crystal	symmetry	case	method	remark	result	expt.
ordered CuIn0.5Al0.5Te2	I-4, No. 82	under uniaxial strain of +2.4% in the [110] direction	PBEsol	-	volume 28.4 Å³ per atom	-
CuLiF2	P4/mmm, No. 123	-	PBE	doubtful	density of states within about 0.2 eV of the Fermi level 0.165 states/eV per atom	-
PbSiGe2	R3m, No. 160	uniaxial [0001] strain of +2.4%, laterally clamped	PBE	-	density of states within about 0.2 eV of the Fermi level 0.169 states/eV per atom; mean Fermi velocity 6.466 10⁵ m/s; energy relative to the unstrained cell 4.511 meV/atom; uniaxial stress, positive in tension 2.139 GPa	-
VKO2S	P4mm, No. 99	-	PBE	-	energy of formation -1.70 eV per atom	-
Sn2GeSiO8	Cmm2	-4.5% uniaxial strain along [001], other dimensions held	PBE+D3(BJ)	-	energy relative to the unstrained cell 33.94 meV/atom; uniaxial stress, positive in tension -24.12 GPa	-
CuNiAl	P3m1, No. 156	-	EAM (force field)	doubtful: it relaxed to a cell whose proportions differ from the given one's by over 8%	bulk modulus 67 GPa	-
ordered Hf0.5Zr0.5ReSi	Amm2, No. 38	-	PBE	-	energy of formation -0.78 eV per atom	-
ordered In0.25Ga0.5Al0.25Sb	R3m, No. 160	-	LDA	-	bulk modulus 52 GPa	-
AlPS4	P-42c, No. 112	-	PBE+D3(BJ)	-	lattice constant a 5.690 Å; lattice constant c 8.672 Å; density 2.203 g/cm³; mean distance to the nearest neighbour 2.104 Å; shortest distance from P to its first shell of neighbours 2.072 Å; longest distance from P to its first shell of neighbours 2.072 Å	-
ordered InSe0.75S0.25	P3m1, No. 156	-	r²SCAN+D3(BJ)	-	elastic constant C33 33.99 GPa; elastic constant C44 10.24 GPa; Poisson's ratio (Hill average) 0.263	-
WSTe	-	nanosheet	rev-vdW-DF2	-	mean in-plane Young's modulus of the sheet 116.1 N/m	-
KCu3O2	R-3m	on the lattice of AgCu3O2	PBEsol	doubtful	mean distance from the K site to its 2 nearest neighbours 2.309 Å	-
ZrAl2CaO6	P4/mmm, No. 123	-	HSE06@PBE	-	computed band gap 3.63 eV	-
NiFeB2	Amm2, No. 38	(001) plane strained biaxially by -1.5%	TPSS	-	density of states within about 0.2 eV of the Fermi level 0.311 states/eV per atom; mean Fermi velocity 4.141 10⁵ m/s; spin polarisation near the Fermi level 17.48 %; largest spin moment on one atom 1.224 μB	-
MoTaS4	-	nanosheet, isotropic in-plane strain of +4.5%	PBE	-	work function 6.08 eV	-
TaScO4	I-4m2, No. 119	-	MACE-MPA-0 (machine-learned potential)	-	bulk modulus 165 GPa	-
ZnSr3O4	Pm-3m, No. 221	-	MACE-MPA-0+D3(BJ) (machine-learned potential)	-	energy of formation -2.47 eV per atom	-
WLi8O6	R-3, No. 148	(0001) plane strained biaxially by -1.5%	PBEsol	-	lattice constant a 5.289 Å; lattice constant c 15.47 Å; density 4.457 g/cm³; mean distance to the nearest neighbour 1.892 Å; shortest distance from Li to its first shell of neighbours 1.838 Å; longest distance from Li to its first shell of neighbours 2.535 Å	-
In3ScO6	Cm, No. 8	-	SevenNet-l3i5 (machine-learned potential)	without LO-TO splitting	top optical phonon 616 cm⁻¹	-
half-Heusler BiFeNb	-	-	BLYP	-	hole mass (harmonic mean over directions) 1.042 m_e; shear modulus (Hill average) 42.43 GPa; Young's modulus (Hill average) 114.4 GPa; elastic constant C11 232.6 GPa; elastic constant C12 72.50 GPa	-
InBN2	Cm	+1% uniaxial strain along [010]	MACE-MPA-0 (machine-learned potential)	-	volume 11.9 Å³ per atom	-
NbLi2AsO6	R3, No. 146	-	MACE-MPA-0 (machine-learned potential)	-	volume 10.8 Å³ per atom	-
ordered Hf0.25Ti0.75N	Cmmm, No. 65	(100) plane strained biaxially by +1%	r2SCAN	-	density of states within about 0.2 eV of the Fermi level 0.412 states/eV per atom; energy relative to the unstrained cell 3.518 meV/atom; mean in-plane stress, positive in tension 5.741 GPa	-
B1 InN	-	-	PBEsol	-	volume 12.6 Å³ per atom	InN (P63mc): volume = 15.39 Å³/atom (diffraction)
TiSi3C3Sn	P3m1, No. 156	-	rVV10	-	net moment 0.04 μB per atom	-
monoclinic In2Ge2O7	-	under 6 GPa pressure	HSE06@PBE	-	computed band gap 3.99 eV	In2Ge2O7 (C2/m) at ambient pressure: band gap = 4.43 eV
AlSc2N3	P-3m1, No. 164	-	SevenNet-0 (machine-learned potential)	-	volume 10.5 Å³ per atom	-
Zr4CN3	Cmmm, No. 65	-	PBEsol	-	volume 12.0 Å³ per atom	-
AuAlO2	R-3m	started as C2/m	MACE-MPA-0 (machine-learned potential)	-	energy of formation -2.00 eV per atom	-
Rb2EuTa2O7	Cmcm	-	PBE+U	-	energy of formation -3.12 eV per atom	-
Ru6Ta5Ti	P2/m, No. 10	(010) plane strained biaxially by -1%	r2SCAN	-	computed band gap 0.00 eV	-
ordered Zr0.5Ti0.5MoSi2	Pmm2, No. 25	uniaxial [001] strain of +2%, laterally clamped	LDA	-	computed band gap 0.00 eV	-